crystal & space group & system & method & result & measured \\
\hline
Sr$_{2}$Co$_{6}$Al$_{3}$Ga & P$\bar{6}$m2 & - & SevenNet-0 (machine-learned potential) & bulk modulus 112 GPa & - \\
SrIn$_{2}$O$_{4}$ & Pnma & +2.4% uniaxial strain along [001], other dimensions held & r2SCAN meta-GGA & static dielectric constant 14 & unstrained SrIn2O4 (Pnma): static permittivity 11.2 (polycrystal, infrared reflectivity) \\